formula & space group & method & remark & highest phonon wavenumber at q = 0 (without LO–TO splitting) [cm-1] & measured \\
\hline
In$_4$Au$_3$Ni$_5$ & P3m1 & PET-OMat-S (machine-learned potential) & without LO-TO splitting & 189 & - \\
Si & Ia-3 & PBEsol & without LO-TO splitting & 457 & Si (Fd-3m): highest zone-centre phonon 520.9 cm⁻¹ (Raman) \\
PtB$_2$SiO$_6$ & R-3 & CHGNet 0.3.0 (machine-learned potential) & without LO-TO splitting & 1048 & - \\
Al$_3$Ir$_2$Nb & P4/mmm & PBEsol & without LO-TO splitting & 438 & - \\